First-principles data

Q: What does r2SCAN+DMFT at 600 K with a fixed double counting give for Fe8NiPt7 (P4/mmm) (double counting: fixed, kelvin: 600)?
A: The minimum of the magnetic-ion character at the VBM and at the CBM (DMFT, 0 if gapless or if the gap is set by a wide band) is 0.00 %.

Task: estimate the DFT (r2SCAN) result for tantalum niobium carbide (TaNbC2) (P6_3/mmc, #194).
Answer: modulus of elasticity in shear 221 GPa and elastic modulus (E) 541 GPa

Q: What does DFT (r2SCAN) give for GaAg3SiO5 (P2/c, #13)?
A: The ρ is 6.24 g/cc, the energy above the lowest-energy combination of other phases is 75 meV/atom and the cohesive energy is 4.48 eV per atom.

Q: What does DFT (r2SCAN) give for scandium tungsten nitride (Sc3WN5) (C2/c, #15)?
A: The E_form is -1.49 eV per atom.

Q: What does DFT (r2SCAN) give for silver titanium fluoride (AgTiF6) (P-1, #2)?
A: The mean atomic volume is 13.8 Å3/atom.
As measured, it has a volume of 14.10 Å³/atom (diffraction).

Task: estimate the DFT (r2SCAN) result for intermetallic Fe5Co3Ni2 (R-3m, #166).
Answer: maximum local moment m_max 3.09 μB, μ_0M_s 2.26 T, absolute value of the spin polarization at EF 79 % and FM stabilisation energy against the most favourable competing order 84 meV per magnetic atom

Q: What does DFT (r2SCAN) give for intermetallic La3Sn (Pnma, #62) (NM calculation)?
A: The mean atomic volume is 35.6 Å3/atom.
In experiments on La3Sn (Pm-3m), the volume is 33.65 Å³/atom (diffraction).

Task: estimate the r2SCAN+rVV10 result for titanium molybdenum cobalt germanide (TiMoCo2Ge2) (I-42d, #122).
Answer: bulk modulus B0 196 GPa